{"compound": "MoVO₅", "space_group": "No. 85", "system": "structure optimized with r2SCAN+rVV10+U", "method": "G0W0@r2SCAN+U", "calculated band gap [eV]": 2.7, "expt.": "optical gap = 0.9 eV (direct allowed plot, lower of two edges, photoacoustic spectroscopy)"}
{"compound": "alpha-SnO", "space_group": "No. 129", "method": "r2SCAN", "calculated band gap [eV]": 0.4, "expt.": "band gap = 0.7 eV"}